Simulation summary

1. rock-salt SrTe in Fm-3m, #225: DFT-LDA volume 34.9 Å3/atom
2. hexagonal-diamond Ge, biaxially strained by +1.2% in the (0001) plane: DFT (PBEsol) volume 23.4 Å3/atom; vs experiment: unstrained Ge (Fd-3m): volume = 22.63 Å³/atom (diffraction)
3. CNNbZr in P4/mmm, #123, -0.5% uniaxial deformation along [001]: vdW-DF-cx volume 11.6 Å3/atom
4. Hf2ZrSiO8 in P-4m2, at 1.5 GPa: DFT (PBE) volume 10.8 Å3/atom